Calculations on the zirconium silicide ZrSi$_{2}$ (P2$_{1}$/m, monoclinic) with GGA-PBEsol yield a volume per atom of 16.3 A^3/atom. In experiments on ZrSi2 (Cmcm), the volume is 16.79 Å³/atom (diffraction).
With r²SCAN, we obtain for B2 YAl a volume per atom of 23.4 A^3/atom.